VUCsO6 (P21/c) was studied in r2SCAN meta-GGA, where its volume equals 17.6 Å³ per atom. In experiments on VUCsO6 (P21/c), the volume is 17.31 Å³/atom (diffraction).
Within r2SCAN meta-GGA, Hg3Zr2Ge2Te2 (I4/mmm) is found to have an energy above competing phases of 12 meV/atom and a states at Fermi level of 0.23 per eV per atom.
Ba3Sc4O9 (R-3m) was studied in HSE06 hybrid DFT, where its computed band gap equals 4.95 eV.
Within r2SCAN meta-GGA, Pb5Au2Tb (P4/nmm) is found to have a volume of 27.4 Å³ per atom.
Within PBEsol+DMFT at 600 K with U = 6.8 eV, manganosite (manganous oxide) (u: 6.8, double counting: following, kelvin: 600) is found to have a magnetic ions' share of the states at the poorer edge of the gap by DMFT, taken as 0 if there is no gap or a wide band sets it of 0.0 %.
Within r²SCAN+rVV10, Hf3Te4S (P-3m1) is found to have a volume of 26.8 Å³ per atom.
AuRh2Ho6 (P-6) was studied in r2SCAN meta-GGA, where its volume equals 24.3 Å³ per atom.
Within r2SCAN meta-GGA, Ra2OSe (P4/nmm) is found to have a share of O p in the valence edge of 33 %.
CoCrO(PO4) (P4122) was studied in r²SCAN+U, where its formation energy equals -2.21 eV per atom.
Within r²SCAN0, MgLiF3 (C2/m) is found to have a computed band gap of 11.32 eV.
Ir2CrMnO5F3 (Pmn21) was studied in r2SCAN meta-GGA, where its formation energy equals -1.85 eV per atom.
strontium digermanide (SrGe2) (Cmcm) was studied in r2SCAN meta-GGA, where its formation energy equals -0.34 eV per atom.
SnYLaI2 (P2/m) was studied in r2SCAN meta-GGA, where its volume equals 39.5 Å³ per atom.
Within r²SCAN+D4, PSI2Br (Pnma) is found to have a formation energy of -0.18 eV per atom.
Within r²SCAN+rVV10, Nd3Cu3As4 (I-43d) (remark: 4f moments left out) is found to have a net magnetic moment of 0.00 μB per atom.
Hf2SnO6 (P21/c) was studied in r²SCANh, where its computed band gap equals 4.98 eV.
bismuth sesquioxide (Bi2O3) (R32) was studied in DFT (PBE), where its net magnetic moment equals 0.00 μB per atom.
Within r2SCAN meta-GGA, Re2ScO6 (P42/mnm) is found to have a volume of 11.4 Å³ per atom.
ZnCo3N (Pm-3m) was studied in r2SCAN meta-GGA, where its largest atomic moment equals 1.18 μB, its magnetisation equals 0.81 T, its size of the spin polarisation at Fermi level equals 35 % and its lead of parallel spins over the best other order equals 41.7 meV per magnetic atom.
Within r2SCAN meta-GGA, PtK3H5 (P4/mbm) is found to have a formation energy of -0.44 eV per atom.
Within r2SCAN meta-GGA, InCo2TeSe2 (I-4m2) is found to have a density of 5.64 g/cm³, a cohesive energy of 3.46 eV/atom and a states at Fermi level of 0.185 per eV per atom.
Within HSE06 hybrid DFT, LuNaO2 (P63/mmc) is found to have a computed band gap of 5.25 eV.
Within r2SCAN meta-GGA, AlMgNaF6 (P21) is found to have a formation energy of -3.69 eV per atom.
Au3Pd4Tb (I4/mmm) was studied in r2SCAN meta-GGA (remark: 4f moments left out), where its net magnetic moment equals 0.00 μB per atom.